1. ZrZnInAl in Pmmm: DFT (PBEsol) cell volume per atom 18.0 Å3/atom
2. In2AlGaSe4 (indium aluminum gallium selenide) in C2: DFT (r2SCAN) cell volume per atom 27.2 Å3/atom
3. NaCaLuH6 (sodium calcium lutetium hydride) in P-6, at p = 5 GPa: DFT (r2SCAN) cell volume per atom 9.9 Å3/atom
4. In3Al2SbTe6 in C2/m: hybrid DFT (HSE06) cell volume per atom 30.1 Å3/atom
5. TaNb2C2 in R-3m: DFT (r2SCAN) cell volume per atom 12.9 Å3/atom
6. intermetallic SrCaAu2Al2 in P-3m1: BEEF-vdW cell volume per atom 24.4 Å3/atom
7. α-Sr2VO4 in I4/mmm, +1.6% isotropic strain within the (100) plane: DFT (PBEsol) cell volume per atom 13.1 Å3/atom; vs observed: unstrained Sr2VO4 (I4/mmm): volume = 13.22 Å³/atom (diffraction)
8. ZnCdS2 (zinc cadmium sulfide) in P-4m2: DFT (r2SCAN) cell volume per atom 22.3 Å3/atom
9. MgHg4Se2Te3 in R3m: GAM cell volume per atom 36.0 Å3/atom
10. intermetallic Ti2WAl in Fm-3m: DFT (PBEsol) cell volume per atom 15.6 Å3/atom
11. intermetallic Sr2PtAl in R3m, under uniaxial strain of +2% in the [11-20] direction: DFT (PBEsol) cell volume per atom 32.9 Å3/atom
12. intermetallic SrAuAg in P-6m2: DFT (PBEsol) cell volume per atom 25.0 Å3/atom
13. SnSiGe2 in R3m, +3% isotropic strain within the (0001) plane: SevenNet-l3i5 (machine-learned potential) cell volume per atom 26.1 Å3/atom
14. Mg2SiO4 in Fd-3m, -3.6% isotropic strain within the (001) plane: rigid-ion Morse (force field) cell volume per atom 9.3 Å3/atom; vs observed: unstrained Mg2SiO4 (Fd-3m): volume = 9.36 Å³/atom (diffraction)
15. intermetallic Y3AuZn2 in P-3m1: PBEsol+U cell volume per atom 22.0 Å3/atom
16. MgTl2SiTe4 in I-42m, under uniaxial strain of +3% in the [100] direction: AM05 cell volume per atom 31.4 Å3/atom
17. YFeC in P4/nmm: DFT (PBEsol) cell volume per atom 14.3 Å3/atom
18. In2Ga2AlN5 in I-4m2: PET-OMat-S (machine-learned potential) cell volume per atom 13.1 Å3/atom
19. NbGe (niobium germanide) in P63/mmc: rSCAN cell volume per atom 18.0 Å3/atom
20. GaBAs2 in R3m: r²SCAN+D3(BJ) cell volume per atom 17.9 Å3/atom
21. Cd3Ga2 in P-3m1: DFT (PBEsol) cell volume per atom 21.8 Å3/atom
22. MgPbSe2 (magnesium lead selenide) in P-3m1: SCAN cell volume per atom 25.0 Å3/atom
23. Ga4PAs2Sb in Amm2: PET-OMAD-S (machine-learned potential) cell volume per atom 23.4 Å3/atom
24. SrCaBi2O6 (strontium calcium bismuth oxide) in R3: DFT (r2SCAN) cell volume per atom 15.3 Å3/atom
25. Ti2Sn2Te3SSe4 in P1: DFT (PBEsol) cell volume per atom 30.2 Å3/atom
26. intermetallic HfAgPtPd in Pmmm: SevenNet-l3i5 (machine-learned potential) (remark: doubtful: it relaxed to a cell whose proportions differ from the given one's by over 8%) cell volume per atom 17.0 Å3/atom
27. intermetallic Pt3Ag in Cmmm: DFT (r2SCAN) cell volume per atom 15.6 Å3/atom; vs observed: Pt3Ag (Pm-3m): volume = 14.83 Å³/atom (diffraction)
28. intermetallic Hf3TiRh2 in P4/mmm: PET-MAD-S 1.6 (machine-learned potential) cell volume per atom 18.0 Å3/atom
29. intermetallic HfRh2Ga in I4/mmm: hybrid DFT (HSE06) cell volume per atom 15.3 Å3/atom
30. InGa2P3 in Cmc21, +1.2% biaxial strain in the (100) plane: DFT (PBEsol) cell volume per atom 22.1 Å3/atom
31. Al in Fm-3m, -3.6% uniaxial strain along [111]: LAK (remark: doubtful: the k-mesh, or the interpolation on it, may be too coarse) cell volume per atom 15.5 Å3/atom; vs observed: unstrained Al (Fm-3m): volume = 16.41 Å³/atom (diffraction)
32. Cd4SnTe5 (cadmium tin telluride) in R-3m: DFT-LDA cell volume per atom 27.3 Å3/atom